First-principles data

(110) Rh2NiAl surface (Fm-3m), 4.2 Å film by HISS => calculated band gap 0.00 eV
VCoSi (Pnma) by PBEsol => volume 11.8 Å³/atom; vs lab value: volume 12.23 Å³/atom (293 K, diffraction)
GdO2 (C2/m), (010) surface, 7.8 Å film by HSE06 => net moment 2.33 μB/atom
L12 AuCu3, zinc incorporated on the gold sublattice, 1 in 8 by r2SCAN => density of states within about 0.4 eV of the Fermi level 0.293 states/eV per atom
C-type Y2O3, barium incorporated on the yttrium sublattice (site 1 of 2), 1 in 16 by vdW-DF-cx (remark: doubtful: it includes the strain energy of another functional's geometry) => substitution energy 5.08 eV
(11-20) MoPd3 surface (R-3m), 6.9 Å film by HSE06 (remark: doubtful: it includes the strain energy of another functional's geometry) => surface energy 1.86 J/m2
Sr3AsClBr2 (P4/mmm), sulfur incorporated on the bromine sublattice, 1 in 8 by MS0 (remark: doubtful) => net spin moment of the cell 0.487 μB, largest spin moment on one atom 0.045 μB
La8Bi4SbTe3 (R-3m), neutral missing tellurium atom, 32-atom cell by PBEsol => density of states within about 0.4 eV of the Fermi level 0.519 states/eV per atom